Calculated properties

HISS run on MgZnZr [No. 129] finished: volume = 19.8 Å³ per atom
HSE run on ZnCdCu4O6 [Pmm2] finished: volume = 11.1 Å³ per atom
B3LYP+SOC run on CsRbBr2F2 [I4mm], at 4 GPa finished: volume = 26.5 Å³ per atom
GGA-PBEsol run on KF (potassium fluoride) [No. 225], under biaxial strain of -1.6% in the (111) plane finished: volume = 18.4 Å³ per atom [experimental value: unstrained KF (Fm-3m): volume = 19.11 Å³/atom (diffraction)]
GGA-PBEsol run on TiTe2 [Fdd2] finished: volume = 27.4 Å³ per atom [experimental value: TiTe2 (P-3m1): volume = 26.76 Å³/atom (diffraction)]
HSE run on Pb7S2Se2Te3 [No. 12] finished: volume = 30.7 Å³ per atom
GGA-PBEsol run on Li2SnSrTe4 [No. 121] finished: volume = 30.8 Å³ per atom
HSE12s run on half-Heusler GeInLi finished: volume = 21.0 Å³ per atom
r²SCAN run on Au2CaGe2Y [No. 164] finished: volume = 21.8 Å³ per atom
mBEEF run on IrKS2 [No. 164] finished: volume = 20.3 Å³ per atom
GGA-PBEsol run on AlB2InP4 [No. 25], under 10 GPa pressure finished: volume = 15.3 Å³ per atom
DFT-LDA run on Rh2Ta [No. 63] finished: volume = 14.5 Å³ per atom
r2SCAN+SOC run on C3WZr5 [No. 156] finished: volume = 16.4 Å³ per atom
SevenNet-0 (machine-learned potential) run on AuAs3O8 [C2/m] finished: volume = 15.3 Å³ per atom
SevenNet-l3i5 (machine-learned potential) run on double perovskite Br6LiRb2Y finished: volume = 34.2 Å³ per atom
r2SCAN-L run on Sr2CoAuC [P4/mmm] finished: volume = 21.8 Å³ per atom
AM05 run on CuGaPt2 [No. 123] finished: volume = 13.7 Å³ per atom
PET-OMat-S (machine-learned potential) run on BaBiBrCa3Te2 [No. 71] finished: volume = 36.1 Å³ per atom
HSE run on CuIr4 [No. 87] finished: volume = 13.6 Å³ per atom
SevenNet-0+D3(BJ) (machine-learned potential) run on Sb4SeTe5 [No. 12] finished: volume = 30.6 Å³ per atom
r²SCAN run on Co2FeMn3Ni2 [No. 21] (remark: doubtful: it relaxed to a cell whose proportions differ from the given one's by over 8%) finished: volume = 12.1 Å³ per atom
r²SCAN run on PdPt3Ge4 [Pm] finished: volume = 16.4 Å³ per atom
r²SCAN run on Ag3AlGa2O6 [No. 12], +2% axial strain in the [001] direction finished: volume = 11.7 Å³ per atom
optPBE-vdW run on Ti2Sn [P-62m] finished: volume = 19.0 Å³ per atom [experimental value: Ti2Sn (P63/mmc): volume = 17.81 Å³/atom (diffraction)]
DFT-LDA run on Br2Mg2Se [No. 164] finished: volume = 23.1 Å³ per atom
GGA-PBEsol run on Br6CdInTl [No. 149] finished: volume = 33.7 Å³ per atom
GGA-PBEsol run on Ir2TaZr5 [No. 115] finished: volume = 18.7 Å³ per atom
r²SCAN run on K2H2S [C2/c] finished: volume = 20.5 Å³ per atom
r²SCAN run on AgCuNi2O4 [No. 187] finished: volume = 10.8 Å³ per atom
GGA-PBEsol run on MgZnO2 [I41/amd], at 5 GPa finished: volume = 9.3 Å³ per atom
r²SCAN run on Sc2InGaN4 [Cmmm] finished: volume = 11.3 Å³ per atom
rev-vdW-DF2 run on Sr4Sb2O [I4mm] finished: volume = 30.3 Å³ per atom